Pd3Zn3Al2 (Pmm2) (at 9 GPa) was studied in LDA, where its DOS at the Fermi level equals 0.279 states/eV per atom.
Within SCAN, orthorhombic PbSrHfSnO$_6$ (Pmmm) (remark: doubtful) is found to have a CBM effective mass of 0.53 m_e.
Within HSE06, monoclinic Cd$_4$SnS$_6$ (Cc) is found to have a computed lowest direct bandgap of 2.235 eV.
rhombohedral ordered MgSn$_{0.5}$Si$_{0.5}$O$_3$ (R3) (+1.5% biaxial strain parallel to (0001)) was studied in PBE0, where its computed band-gap energy equals 5.6 eV.
ilmenite-type MnNiO3 (R-3) (+4.5% uniaxial strain along [1-100], other dimensions held) was studied in r²SCAN (remark: not the ground state), where its max. atomic spin moment m$_s$ equals 3.074 μ_B. In the lab, unstrained MnNiO3 (R-3) shows an ordered moment of 2.2 μB (for Mn, neutron diffraction).
Within PBE0, trigonal ordered Ga$_{0.75}$Al$_{0.25}$As (P3m1) (uniaxial strain ε = +3.6% along [0001]) is found to have a computed lowest direct bandgap of 1.734 eV. As measured, Ga0.75Al0.25As (alloy, F-43m) has a band gap of 1.81 eV (film, 300 K, direct, reflectivity).
Within SevenNet-l3i5 (machine-learned potential), rhombohedral LaLuAl$_2$O$_6$ (R32) is found to have a lowest zone-centre optic mode frequency (negative when imaginary) of -120.8 cm-1.
Within r²SCAN, orthorhombic sodium trisulfide (Cmc2$_1$) is found to have an average volume per atom of 21 Å³ per atom.
gamma-copper(I) bromide (F-43m) (uniaxial strain ε = +1% along [111]) was studied in GFN1-xTB (tight binding), where its lowest zone-centre optic mode frequency (negative when imaginary) equals 167.2 cm-1.
Within rSCAN, rhombohedral YSc$_2$Ga$_2$N$_5$ (R3m) is found to have a computed band-gap energy of 1.2 eV.
rhombohedral NaAsNCl (R3m) was studied in PBEsol, where its CBM effective mass equals 0.53 m_e.
Within PBEsol, trigonal zinc germanium nitride (P3m1) (remark: doubtful: it includes the strain energy of another functional's geometry) is found to have an E − E(R3m) of 11.96 meV per atom.
Within PBEsol, Pt3Cd3Sn2 (Pm) (-1% biaxial strain in the (001) plane) is found to have a cell length a of 5.646 Å, a b of 4.277 Å, a unit cell dimension c of 6.343 Å, a crystallographic density D$_x$ of 12.59 g/cm^3, a mean NN distance of 2.706 Å and a d$_{min}$(Pt–first shell) of 2.633 Å.
tetragonal BaSn$_2$PAs (P4mm) (under an applied pressure of 6 GPa) was studied in r²SCAN (remark: doubtful), where its density of states within about 0.2 eV of the Fermi energy equals 0.366 states/eV per atom.
Within PBEsol, Mn2InSb (P-6m2) is found to have a crystallographic density D$_x$ of 7.986 g/cm^3, a mean NN distance of 2.651 Å, a cell length a of 5.320 Å, a unit cell dimension c of 8.817 Å and a mean bond length between the Mn site and its 10 nearest neighbours of 2.671 Å.
Within PBE, rhombohedral AgScPt$_3$O$_8$ (R3m) (remark: doubtful: it includes the strain energy of another functional's geometry) is found to have a ΔE$_f$ of -1.0 eV/atom.
Within PET-OMat-S (machine-learned potential), monoclinic Au$_3$Ag$_2$In$_2$Sb$_3$ (C2/m) is found to have an average volume per atom of 24 Å³ per atom.
monoclinic NaHHf$_2$O$_5$ (Cm) was studied in PBE, where its Hf-site bond distance averaged over the first neighbor shell equals 2.097 Å.
A freestanding sheet of ordered SiAs$_{0.5}$P$_{0.5}$ (isotropic in-plane strain of -2%) was studied in HSE06@PBE, where its computed band-gap energy equals 2.4 eV.
Within B3LYP, monoclinic TiSi$_2$O$_6$ (C2) (uniaxial strain ε = +1% along [010]) is found to have a computed band-gap energy of 6.4 eV.
tetragonal Ba$_3$Ge$_2$ (P4$_3$2$_1$2) was studied in PBEsol, where its G$_{VRH}$ equals 16.70 GPa, its aggregate Young's modulus Y (VRH) equals 42.71 GPa, its elastic modulus C$_{11}$ equals 51.76 GPa, its elastic modulus C$_{12}$ equals 18.39 GPa and its elastic modulus C$_{13}$ equals 22.29 GPa.
Within optB88-vdW, a sheet of PbSe (+1.2% biaxial strain in its plane) is found to have a VBM depth below vacuum of 4.8 eV.
tetragonal hafnium oxide was studied in SevenNet-l3i5+D3(BJ) (machine-learned potential), where its average volume per atom equals 11 Å³ per atom. In experiments on HfO2 (P21/c), the volume is 11.53 Å³/atom (diffraction).
BaFe2SnO6 (P4/mmm) was studied in PBEsol, where its magnetization M equals 0.6 Bohr magnetons per atom.
Within PBE, orthorhombic ordered In$_{0.5}$Ga$_{0.5}$P$_{0.5}$As$_{0.5}$ (Pmn2$_1$) (-2% biaxial strain parallel to (001)) is found to have an average volume per atom of 24 Å³ per atom.
Na2SeO (P31m) was studied in PBE, where its directional harmonic mean hole mass ⟨1/m$_h$*⟩⁻¹ equals 2.183 m_e.
Within PBE0@PBE, 6H-SiC (P63mc) (-2.4% biaxial strain in the (11-20) plane) is found to have a computed band-gap energy of 3.3 eV. Measurements on unstrained SiC (6H, P63mc) find a band gap of 3.0 eV (UV-Vis-NIR transmission).
Within PET-OMat-S (machine-learned potential), trigonal Pb$_3$S$_2$Se (P-3m1) is found to have a G$_{VRH}$ of 25.09 GPa, an aggregate Young's modulus Y (VRH) of 63.99 GPa, an elastic modulus C$_{11}$ of 78.97 GPa, an elastic modulus C$_{12}$ of 25.71 GPa, an elastic modulus C$_{13}$ of 37.52 GPa and an elastic modulus C$_{33}$ of 67.85 GPa.
YScAl2N4 (R-3m) was studied in PBEsol, where its ΔE$_f$ equals -1.5 eV/atom.
Within PBEsol, rhombohedral AuSn (R-3m) is found to have a density of states within about 0.2 eV of the Fermi energy of 0.413 states/eV per atom, an average Fermi velocity of 13.51 10⁵ m/s, a G$_{VRH}$ of 15.72 GPa, an aggregate Young's modulus Y (VRH) of 43.91 GPa and an E − E(P63/mmc) of 60.58 meV per atom. Experimentally, AuSn (P63/mmc) has a Young's modulus of 87 GPa (nanoindentation).
Within PBE+rVV10L, hexagonal MoNbSe$_4$ (P-6m2) (under an applied pressure of 8 GPa) is found to have a density of states within about 0.2 eV of the Fermi energy of 0.430 states/eV per atom.
Within PBEsol, orthorhombic ordered Si$_{0.5}$Ge$_{0.5}$ (Pmma) is found to have a computed band-gap energy of 0.3 eV. Measurements on Si0.5Ge0.5 (alloy, amorphous) find an optical gap of 1.45 eV (film, hydrogenated a-Si,Ge:H, about 50 at.% Ge, glow discharge, Tauc plot).